First-principles data

crystal & space group & system & theory & remark & result & measured \\
\hline
Ga$_2$AlPAs$_2$ & I-4m2 & - & GGA-PBEsol & - & lowest zone-center optical phonon frequency (negative if imaginary) 78.69 cm⁻¹ & - \\
PbSi$_2$C$_3$(100) slab & Imm2 & 4.9 Å film & PET-OMat-S (machine-learned potential) & - & surface formation energy 1.8 J/m2 & - \\
ordered In$_{0.5}$Ga$_{0.5}$As$_{0.5}$P$_{0.5}$ & Pmm2 & neutral vacancy on the phosphorus sublattice (next to 4 Ga), 24-atom cell, from the pure elements & optB86b-vdW & doubtful: it includes the strain energy of another functional's geometry & formation enthalpy 2.5 eV & - \\
TiSnS3Te & P3m1 & As substituting for Te, 1 in 4 & DFT-LDA & - & density of states within about 0.4 eV of the Fermi energy 0.239 states/eV per atom & - \\
SnSi3C2Ge2 & P3m1 & (11-20) surface, 5.5 Å film & GGA-PBE & - & density of states within about 0.2 eV of the Fermi energy 0.456 states/eV per atom & - \\
Co$_2$NiSn$_2$S$_2$ & C2/m & - & GGA-PBEsol & - & cell volume per atom 15 Å³ per atom & - \\
AlSb & F-43m & (110) surface, 13.1 Å film & GGA-PBEsol & - & electron affinity (EA) 4.3 eV & electron affinity 3.6 eV ((110) face, photoelectric threshold minus the band gap) \\
InS & R3m & sheet, 1 layer & HSE06@PBE & - & valence band maximum below the vacuum level 6.9 eV & - \\
wurtzite AlN & P63mc & (10-10) surface, 13.5 Å film & GGA-PBEsol & - & electron affinity (EA) 3.0 eV & AlN (wurtzite, P63mc): electron affinity 1.9 eV (298 K) \\
Pb$_2$PF(11-20) slab & R-3m & 8.3 Å film & r2SCAN meta-GGA & - & electron affinity (EA) 3.5 eV & - \\
ordered Mg$_{0.5}$Zn$_{0.5}$O(11-20) slab & R-3m & 9.1 Å film & GGA-PBE & - & electron affinity (EA) 3.8 eV & - \\
MgZnSc4N4F4 & F-43m & - & HSEsol & doubtful: it includes the strain energy of another functional's geometry & formation energy referenced to the F-43m phases of MgSc$_2$N$_2$F$_2$ and ZnSc$_2$N$_2$F$_2$ -61.01 meV atom⁻¹ & - \\
ordered CuIn$_{0.5}$Al$_{0.5}$Se$_2$ & P-3m1 & - & GGA-PBE & - & calculated widest DOS gap near the Fermi level E$_F$ 0.489 eV; calculated E$_{LUMO}$ − E$_{HOMO}$ 0.489 eV & - \\
ordered InAs$_{0.5}$P$_{0.5}$ & P3m1 & cadmium substitutional on indium (next to 1 As and 3 P), 1 in 18 & PET-OMat-S (machine-learned potential) & - & substitution energy E$_{sub}$ 0.5 eV & - \\
NbV$_3$O$_8$ & P2/m & - & SevenNet-0 (machine-learned potential) & - & cell volume per atom 11 Å³ per atom & - \\
IrCoGeSi(100) slab & P2$_1$ & 18.4 Å film & r2SCAN+rVV10 & - & calculated band gap E$_g$ 0.0 eV & - \\
TaTiSi$_2$(010) slab & Cmmm & 11.4 Å film & GGA-PBE & - & calculated band gap E$_g$ 0.0 eV & - \\
PtNiSi2 & Pmn21 & - & GGA-PBEsol & - & density of states within about 0.4 eV of the Fermi energy 0.282 states/eV per atom & - \\
MnFe$_3$Co$_4$B$_4$ & Amm2 & - & GGA-PBEsol & - & density of states within about 0.4 eV of the Fermi energy 0.867 states/eV per atom; DOS spin polarization near E$_F$ -19.88 %; largest atomic spin magnetic moment 1.705 Bohr magnetons; formation energy referenced to the Fmmm phases of FeCoB and MnCoB -0.725 meV atom⁻¹ & - \\
rhombohedral Bi(11-20) slab & R-3m & 13.7 Å film & optB88-vdW & doubtful: it includes the strain energy of another functional's geometry & surface formation energy 0.6 J/m2 & Bi (phase not stated): mean surface energy 0.55 J/m² (523 K) \\
CoPtNi(010) slab & Imm2 & 5.4 Å film & vdW-DF-cx & - & calculated band gap E$_g$ 0.0 eV & - \\
In$_3$SbBi$_2$ & P3m1 & - & revPBE+D3 & - & density of states within about 0.4 eV of the Fermi energy 0.083 states/eV per atom & - \\
delta-WN & P-6m2 & - & GGA-PBEsol & - & cell volume per atom 10 Å³ per atom & volume 10.23 Å³/atom (diffraction) \\
GeSe$_2$ & - & neutral selenium-on-germanium antisite in a sheet, 36-atom cell, Se-rich & GGA-PBE & - & formation enthalpy 1.4 eV & - \\
ZrB$_{12}$ & Fm-3m & - & GGA-PBEsol & - & lattice parameter along the a axis 7.368 Å; mass density 3.669 g/cm^3; mean distance to the closest neighbouring atom 1.758 Å; shortest interatomic distance 1.677 Å & a = 7.399 Å (cubic UB12-type, single crystal, 97 K, single-crystal XRD), density 3.6 g/cm³ \\
Ga$_2$AlAs$_3$(11-20) slab & P3m1 & 8.0 Å film & GGA-PBEsol & - & surface formation energy 0.7 J/m2 & - \\
Sb2Te3 & Pnma & sheet, 3 layers & PBE+D3(BJ) & - & cleavage energy E$_{cl}$ 0.5 J/m2 & - \\
beta-Si$_3$N$_4$ & P6$_3$/m & carbon substitutional on nitrogen (site 2 of 2), 6.25% C & RPBE & - & calculated widest DOS gap near the Fermi level E$_F$ 3.039 eV; calculated E$_{LUMO}$ − E$_{HOMO}$ 0.712 eV & undoped Si3N4 (amorphous): band gap 5.0 eV (298 K) \\
ordered SrNiSi$_{0.5}$Ge$_{0.5}$ & Pmm2 & - & GGA-PBEsol & - & lattice parameter along the a axis 4.014 Å; lattice constant b 4.617 Å; cell parameter along the c axis 6.897 Å & - \\
WVO$_4$(010) slab & Cmmm & 6.9 Å film & GGA-PBE & - & mean distance to the closest neighbouring atom 1.937 Å; vertical distance between the film's topmost and bottommost nuclei 6.467 Å; shortest interatomic distance 1.878 Å & - \\
ZrWN$_2$O$_2$(010) slab & Pc & 5.1 Å film & GGA-PBE & - & mean distance to the closest neighbouring atom 1.919 Å; vertical distance between the film's topmost and bottommost nuclei 4.521 Å; shortest interatomic distance 1.773 Å & - \\
β-Ga$_2$O$_3$ & - & - & WC & - & calculated widest DOS gap near the Fermi level E$_F$ 2.183 eV; calculated E$_{LUMO}$ − E$_{HOMO}$ 2.183 eV & band gap 4.7 eV (approximate value) \\